Computed values

Experimentally, unstrained ZnSiO3 (C2/c) has a volume of 11.05 Å³/atom (diffraction). We ran SevenNet-0 (machine-learned potential) on ZnSiO3 [R32] (+2.4% uniaxial strain along [0001]) and found that its mean atomic volume is 9.3 Å³/atom.
When calcium trisulfide (CaS3) [#25] is calculated with PBEsol, the E_f is -0.90 eV per atom.
When TiMo [Cmmm] (at 16 GPa) is calculated with PBE, the mean atomic volume is 14.7 Å³/atom.
When AlNi8Ta3 [#160] is calculated with PET-OMat-S (machine-learned potential), the C44 is 74.91 GPa.